{"formula": "LuMo2Fe10", "sg": "Immm, #71", "xc": "PBE", "lattice parameter along the a axis [angstrom]": 4.713, "lattice parameter b [angstrom]": 8.466, "lattice constant c [angstrom]": 8.524}
{"formula": "Co3Pd2Ni2", "sg": "R3m, #160", "case": "+1.6% (0001) biaxial strain", "xc": "PBE", "lattice parameter along the a axis [angstrom]": 2.658, "lattice constant c [angstrom]": 43.40, "volumetric mass density [g/cm³]": 9.517, "mean nearest-neighbour (NN) spacing [angstrom]": 2.541, "shortest Pd nearest-neighbour distance [angstrom]": 2.642, "longest center-to-vertex distance in the Pd coordination polyhedron [angstrom]": 2.660}
{"formula": "MgCu", "sg": "P4mm, #99", "xc": "PBEsol", "lattice parameter along the a axis [angstrom]": 3.084, "lattice constant c [angstrom]": 9.748, "volumetric mass density [g/cm³]": 4.719, "mean nearest-neighbour (NN) spacing [angstrom]": 2.617}
{"formula": "HfO2", "sg": "Pca21, #29", "case": "+1.2% (001) biaxial strain", "xc": "PBEsol", "lattice parameter along the a axis [angstrom]": 5.267, "lattice parameter b [angstrom]": 5.058, "lattice constant c [angstrom]": 4.984, "volumetric mass density [g/cm³]": 10.53, "mean nearest-neighbour (NN) spacing [angstrom]": 2.063, "shortest Hf nearest-neighbour distance [angstrom]": 2.037, "lab value": "unstrained HfO2 (tetragonal, P42/nmc): density = 10 g/cm³ (high-temperature form)"}
{"formula": "Cu3VSeS3", "sg": "R3m, #160", "xc": "r2SCAN", "lattice parameter along the a axis [angstrom]": 7.750, "lattice constant c [angstrom]": 9.219, "volumetric mass density [g/cm³]": 4.330, "mean nearest-neighbour (NN) spacing [angstrom]": 2.248, "shortest Cu nearest-neighbour distance [angstrom]": 2.273, "longest center-to-vertex distance in the Cu coordination polyhedron [angstrom]": 2.733}
{"formula": "wurtzite CdO", "case": "-1% (11-20) biaxial strain", "xc": "PBEsol", "lattice parameter along the a axis [angstrom]": 3.624, "lattice constant c [angstrom]": 5.630, "volumetric mass density [g/cm³]": 6.582, "mean nearest-neighbour (NN) spacing [angstrom]": 2.187, "shortest Cd nearest-neighbour distance [angstrom]": 2.187, "longest center-to-vertex distance in the Cd coordination polyhedron [angstrom]": 2.216, "lab value": "unstrained CdO (cubic, Fm-3m): density = 8150 kg/m³ (298 K)"}
{"formula": "Li4TeO5", "sg": "P-1, #2", "case": "-3% (010) biaxial strain", "xc": "PBEsol", "lattice parameter along the a axis [angstrom]": 4.957, "lattice parameter b [angstrom]": 5.255, "lattice constant c [angstrom]": 7.533, "volumetric mass density [g/cm³]": 4.421, "mean nearest-neighbour (NN) spacing [angstrom]": 1.945, "shortest Li nearest-neighbour distance [angstrom]": 1.965, "lab value": "Li4TeO5 (P-1): a = 5.098, b = 5.175, c = 7.749 Å (on the paper's own axes)"}
{"formula": "In5AlP6", "sg": "Cm, #8", "case": "uniaxial [001] strain of -2%", "xc": "PBEsol", "lattice parameter along the a axis [angstrom]": 18.04, "lattice parameter b [angstrom]": 4.111, "lattice constant c [angstrom]": 8.056, "volumetric mass density [g/cm³]": 4.488, "mean nearest-neighbour (NN) spacing [angstrom]": 2.472, "shortest P nearest-neighbour distance [angstrom]": 2.366}
{"formula": "In2AlPAs2", "sg": "Cm, #8", "case": "uniaxial [010] strain of -0.8%", "xc": "LDA", "lattice parameter along the a axis [angstrom]": 13.62, "lattice parameter b [angstrom]": 4.086, "lattice constant c [angstrom]": 5.837, "volumetric mass density [g/cm³]": 4.946, "mean nearest-neighbour (NN) spacing [angstrom]": 2.435, "shortest Al nearest-neighbour distance [angstrom]": 2.344}
{"formula": "Ti5C2N3", "sg": "C2/m, #12", "case": "+0.5% (001) biaxial strain", "xc": "r2SCAN", "lattice parameter along the a axis [angstrom]": 9.615, "lattice parameter b [angstrom]": 4.289, "lattice constant c [angstrom]": 6.769, "volumetric mass density [g/cm³]": 5.152, "mean nearest-neighbour (NN) spacing [angstrom]": 2.118, "shortest C nearest-neighbour distance [angstrom]": 2.103}
{"formula": "MgZn6O7", "sg": "R3m, #160", "xc": "PBEsol", "lattice parameter along the a axis [angstrom]": 3.227, "lattice constant c [angstrom]": 55.18, "volumetric mass density [g/cm³]": 5.292, "mean nearest-neighbour (NN) spacing [angstrom]": 1.972, "shortest Mg nearest-neighbour distance [angstrom]": 1.963, "longest center-to-vertex distance in the Mg coordination polyhedron [angstrom]": 1.976}
{"formula": "NiV2O6", "sg": "P-1", "case": "+2% uniaxial strain along [001]", "xc": "PBEsol", "lattice parameter along the a axis [angstrom]": 4.718, "lattice parameter b [angstrom]": 7.025, "lattice constant c [angstrom]": 8.861, "volumetric mass density [g/cm³]": 4.472, "mean nearest-neighbour (NN) spacing [angstrom]": 1.727, "shortest V nearest-neighbour distance [angstrom]": 1.625, "lab value": "NiV2O6 (P-1): a = 4.791, b = 7.13, c = 8.825 Å (powder X-ray diffraction, on the paper's own axes)"}
{"formula": "MnFeCo3Ni3", "sg": "P-4m2, #115", "case": "at 12 gigapascals", "xc": "PBEsol", "lattice parameter along the a axis [angstrom]": 3.450, "lattice constant c [angstrom]": 6.752, "volumetric mass density [g/cm³]": 9.581, "mean nearest-neighbour (NN) spacing [angstrom]": 2.406, "shortest Fe nearest-neighbour distance [angstrom]": 2.399, "longest center-to-vertex distance in the Fe coordination polyhedron [angstrom]": 2.439}
{"formula": "Ba2Sn", "sg": "Pnma, #62", "case": "uniaxial [001] strain of +1.5%", "xc": "PBE", "lattice parameter along the a axis [angstrom]": 8.776, "lattice parameter b [angstrom]": 5.666, "lattice constant c [angstrom]": 10.88, "volumetric mass density [g/cm³]": 4.831, "mean nearest-neighbour (NN) spacing [angstrom]": 3.576, "shortest Ba nearest-neighbour distance [angstrom]": 3.537}
{"formula": "tetragonal PbVO3", "case": "-0.8% (110) biaxial strain", "xc": "r2SCAN", "lattice parameter along the a axis [angstrom]": 3.777, "lattice constant c [angstrom]": 4.730, "volumetric mass density [g/cm³]": 7.535, "mean nearest-neighbour (NN) spacing [angstrom]": 1.936, "shortest Pb nearest-neighbour distance [angstrom]": 2.403, "longest center-to-vertex distance in the Pb coordination polyhedron [angstrom]": 2.403, "lab value": "unstrained PbVO3 (P4mm): a = 3.804, c = 4.677 Å (300 K, diffraction)"}
{"formula": "ZrCl3", "sg": "P63/mcm, #193", "case": "-2% (11-20) biaxial strain", "xc": "PBE+D3(BJ)", "lattice parameter along the a axis [angstrom]": 6.253, "lattice constant c [angstrom]": 5.887, "volumetric mass density [g/cm³]": 3.243, "mean nearest-neighbour (NN) spacing [angstrom]": 2.537, "shortest Cl nearest-neighbour distance [angstrom]": 2.536, "longest center-to-vertex distance in the Cl coordination polyhedron [angstrom]": 2.540, "lab value": "unstrained ZrCl3 (phase not stated): density = 3 g/cm³ (291 K); unstrained ZrCl3 (β-TiCl3 type, P63/mcm): a = 6.38 Å (X-ray diffraction)"}
{"formula": "Cd3S2Te", "sg": "P3m1, #156", "case": "-3% (0001) biaxial strain", "xc": "LDA", "lattice parameter along the a axis [angstrom]": 4.100, "lattice constant c [angstrom]": 10.70, "volumetric mass density [g/cm³]": 5.639, "mean nearest-neighbour (NN) spacing [angstrom]": 2.524, "shortest Te nearest-neighbour distance [angstrom]": 2.704, "longest center-to-vertex distance in the Te coordination polyhedron [angstrom]": 2.760}
{"formula": "Bi2O2Te", "sg": "I4/mmm, #139", "xc": "r2SCAN", "lattice parameter along the a axis [angstrom]": 3.992, "lattice constant c [angstrom]": 12.79, "volumetric mass density [g/cm³]": 9.409, "mean nearest-neighbour (NN) spacing [angstrom]": 2.564, "lab value": "a = 3.98, c = 12.7 Å (tetragonal layered)"}
{"formula": "hcp Cd", "sg": "P63/mmc, #194", "case": "at 4 gigapascals", "xc": "PBEsol", "lattice parameter along the a axis [angstrom]": 2.931, "lattice constant c [angstrom]": 5.302, "volumetric mass density [g/cm³]": 9.461, "mean nearest-neighbour (NN) spacing [angstrom]": 2.931, "shortest Cd nearest-neighbour distance [angstrom]": 2.931, "longest center-to-vertex distance in the Cd coordination polyhedron [angstrom]": 3.145, "lab value": "Cd (hcp, P63/mmc) at ambient pressure: density = 8650 kg/m³ (293 K); Cd (hexagonal, P63/mmc) at ambient pressure: a = 2.98, c = 5.62 Å"}
{"formula": "Sb2Se3", "sg": "Pnma", "case": "-1% uniaxial strain along [001]", "xc": "PBE+D3(BJ)", "lattice parameter along the a axis [angstrom]": 11.72, "lattice parameter b [angstrom]": 4.001, "lattice constant c [angstrom]": 11.20, "volumetric mass density [g/cm³]": 6.079, "mean nearest-neighbour (NN) spacing [angstrom]": 2.695, "shortest Se nearest-neighbour distance [angstrom]": 2.645, "lab value": "Sb2Se3 (Pnma): a = 11.77, b = 3.962, c = 11.62 Å (diffraction, on the paper's own axes); unstrained Sb2Se3 (Pnma): density = 5.81 g/cm³ (300 K)"}
{"formula": "β-Ag2Te", "xc": "r2SCAN", "lattice parameter along the a axis [angstrom]": 8.001, "lattice parameter b [angstrom]": 4.499, "lattice constant c [angstrom]": 9.057, "volumetric mass density [g/cm³]": 8.242, "mean nearest-neighbour (NN) spacing [angstrom]": 2.866, "β (conventional cell) [°]": 121.9, "lab value": "a = 8.162, b = 4.467, c = 8.973 Å (monoclinic beta phase, P21/c setting, on the paper's own axes), density = 8.4 g/cm³ (hessite, monoclinic, specific gravity of mineral)"}
{"formula": "CoAgTe4", "sg": "P2/m, #10", "case": "+1.5% (001) biaxial strain", "xc": "rev-vdW-DF2", "lattice parameter along the a axis [angstrom]": 5.284, "lattice parameter b [angstrom]": 3.982, "lattice constant c [angstrom]": 7.228, "volumetric mass density [g/cm³]": 7.399, "mean nearest-neighbour (NN) spacing [angstrom]": 2.605, "shortest Co nearest-neighbour distance [angstrom]": 2.542}
{"formula": "ordered NiGe0.375Si0.625", "sg": "Cm, #8", "case": "uniaxial [010] strain of -2.4%", "xc": "PBEsol", "lattice parameter along the a axis [angstrom]": 11.33, "lattice parameter b [angstrom]": 6.563, "lattice constant c [angstrom]": 5.280, "volumetric mass density [g/cm³]": 7.002, "mean nearest-neighbour (NN) spacing [angstrom]": 2.287, "shortest Si nearest-neighbour distance [angstrom]": 2.264}
{"formula": "GeBi2I2", "sg": "R-3m", "case": "+1.2% biaxial strain in the (0001) plane", "xc": "PBE+D3(BJ)", "lattice parameter along the a axis [angstrom]": 4.354, "lattice constant c [angstrom]": 31.07, "volumetric mass density [g/cm³]": 7.271, "mean nearest-neighbour (NN) spacing [angstrom]": 3.070, "shortest I nearest-neighbour distance [angstrom]": 3.267, "longest center-to-vertex distance in the I coordination polyhedron [angstrom]": 3.267}
{"formula": "TiWO5", "sg": "Pmn21", "case": "-1% biaxial strain in the (010) plane", "xc": "PBEsol", "lattice parameter along the a axis [angstrom]": 3.737, "lattice parameter b [angstrom]": 3.883, "lattice constant c [angstrom]": 12.39, "volumetric mass density [g/cm³]": 5.759, "mean nearest-neighbour (NN) spacing [angstrom]": 1.792, "shortest W nearest-neighbour distance [angstrom]": 1.750}
{"formula": "NbMo3Se8", "sg": "Pmm2, #25", "case": "-2.25% (001) biaxial strain", "xc": "r2SCAN+D3(BJ)", "lattice parameter along the a axis [angstrom]": 3.269, "lattice parameter b [angstrom]": 12.57, "lattice constant c [angstrom]": 5.839, "volumetric mass density [g/cm³]": 7.008, "mean nearest-neighbour (NN) spacing [angstrom]": 2.525, "shortest Mo nearest-neighbour distance [angstrom]": 2.518}
{"formula": "Ba2LaFe3O9", "sg": "P-3m1", "case": "at 10 GPa", "xc": "LDA", "lattice parameter along the a axis [angstrom]": 5.340, "lattice constant c [angstrom]": 6.513, "volumetric mass density [g/cm³]": 7.484, "mean nearest-neighbour (NN) spacing [angstrom]": 2.035, "shortest O nearest-neighbour distance [angstrom]": 1.880, "longest center-to-vertex distance in the O coordination polyhedron [angstrom]": 1.895}
{"formula": "In2Al2BN5", "sg": "R3m, #160", "case": "at 6 gigapascals", "xc": "PBE", "lattice parameter along the a axis [angstrom]": 3.160, "lattice constant c [angstrom]": 39.49, "volumetric mass density [g/cm³]": 5.316, "mean nearest-neighbour (NN) spacing [angstrom]": 1.826, "shortest N nearest-neighbour distance [angstrom]": 1.467, "longest center-to-vertex distance in the N coordination polyhedron [angstrom]": 2.138}
{"formula": "NiAs-type PtBi", "sg": "P63/mmc, #194", "xc": "PBEsol", "lattice parameter along the a axis [angstrom]": 4.366, "lattice constant c [angstrom]": 5.485, "volumetric mass density [g/cm³]": 14.82, "mean nearest-neighbour (NN) spacing [angstrom]": 2.806, "shortest Pt–X distance (X any atom) [angstrom]": 2.742, "lab value": "a = 4.31, c = 5.49 Å (NiAs type)"}
{"formula": "Ta3WS8", "sg": "Imm2", "xc": "PBE+D3(BJ)", "lattice parameter along the a axis [angstrom]": 3.269, "lattice parameter b [angstrom]": 23.48, "lattice constant c [angstrom]": 5.664, "volumetric mass density [g/cm³]": 7.512, "mean nearest-neighbour (NN) spacing [angstrom]": 2.444, "shortest S nearest-neighbour distance [angstrom]": 2.421}
{"formula": "BiSbSeTe2", "sg": "C2/m, #12", "case": "C2/m configuration, 56% heteroatomic pairs", "xc": "PBE+D3(BJ)", "lattice parameter along the a axis [angstrom]": 19.80, "lattice parameter b [angstrom]": 4.236, "lattice constant c [angstrom]": 7.347, "volumetric mass density [g/cm³]": 7.224, "mean nearest-neighbour (NN) spacing [angstrom]": 2.991, "β (conventional cell) [°]": 97.08}
{"formula": "PbSnO2", "sg": "Pma2, #28", "case": "+1% (001) biaxial strain", "xc": "rev-vdW-DF2", "lattice parameter along the a axis [angstrom]": 4.660, "lattice parameter b [angstrom]": 5.619, "lattice constant c [angstrom]": 5.830, "volumetric mass density [g/cm³]": 7.787, "mean nearest-neighbour (NN) spacing [angstrom]": 2.167, "shortest Sn nearest-neighbour distance [angstrom]": 2.112}